DFT results

According to rev-vdW-DF2, rocksalt PbTe in Fm-3m, cubic has a bulk modulus of 42 GPa. As measured, it has a bulk modulus of 45.6 GPa (rock salt, 0 K, ultrasonic wave velocity in single crystal).

According to GFN1-xTB (tight binding), Al5 As6 Ga2 In1 P2 in Pm, monoclinic has a bulk modulus of 65 GPa.

At the MACE-MPA-0 (machine-learned potential) level, Ge5 Si1 V1 W2 in Cm, monoclinic shows a bulk modulus of 161 GPa.

At the PBEsol+D3(BJ) level, Br1 Cl1 Na2 in P4/mmm, tetragonal shows a bulk modulus of 30 GPa.

According to PET-OMat-S (machine-learned potential), Co2 Ni1 Ru1 Si8 in P4/mmm, tetragonal has a bulk modulus of 162 GPa.

At the PET-OMat-S (machine-learned potential) level, Co1 Ir1 Ni2 Si8 in C2/m, monoclinic shows a bulk modulus of 162 GPa.

At the PET-MAD-S 1.6 (machine-learned potential) level, rocksalt NbC shows a bulk modulus of 213 GPa. Experimentally, it has a bulk modulus of 300 GPa (ultrasonic).

According to EAM (force field), FeCo2Pt3 in P4/mmm has a bulk modulus of 227 GPa.

According to MACE-MPA-0 (machine-learned potential), Nb2 Sb1 Ta1 in Ama2, orthorhombic has a bulk modulus of 214 GPa.

At the MACE-MPA-0 (machine-learned potential) level, Ge2 Si5 Sn3 in R3m, rhombohedral shows a bulk modulus of 69 GPa.

At the MACE-MPA-0 (machine-learned potential) level, Nb2 O8 Ti1 Zr1 in Pm, monoclinic shows a bulk modulus of 134 GPa.

According to SevenNet-0 (machine-learned potential), Ag1 Pd3 Zn4 in R-3m, rhombohedral has a bulk modulus of 115 GPa.